Crystal, Symmetry, Case, Method, Remark, Average volume per atom [Å³ per atom], observed
Hf2TiN3, C2/m, +2.4% uniaxial strain along [001], GGA-PBE, -, 11.2, -
N1 P1 Zr2, R-3m, -, GGA-PBE, -, 15.1, -
Cr1 O4 Sb1, Cmcm, -, r2SCAN meta-GGA, not the ground state, 12.2, -
Ba2 F2 Fe2 O1 S2, I4/mmm, -, vdW-DF-C09, -, 17.4, volume = 18.03 Å³/atom (diffraction)
Sc5In2N7, C2/m, -2.25% biaxial strain in the (001) plane, r2SCAN meta-GGA, -, 11.4, -
Co3Ni2Si10, I4/mmm, -, r2SCAN meta-GGA, -, 12.6, -
CuIn2Te4, I-4, +1% biaxial strain in the (100) plane, GGA-PBEsol, -, 31.0, -
Ba2 Nb1 S6 Ti1, P-3m1, -2.4% [1-100] uniaxial strain, CHGNet 0.3.0 (machine-learned potential), doubtful: this method may have relaxed the cell to another structure than the given one, 23.7, -